{"formula": "LiCo3S8", "sg": "R-3", "xc": "DFT-r2SCAN", "formation energy [eV per atom]": -0.5}
{"formula": "Na2Se2", "sg": "P6_3/mmc", "lab value": "formation enthalpy = -193.9 kJ/mol for NaSe (reaction calorimetry in liquid ammonia)", "xc": "r2SCAN+rVV10", "formation energy [eV per atom]": -1.0}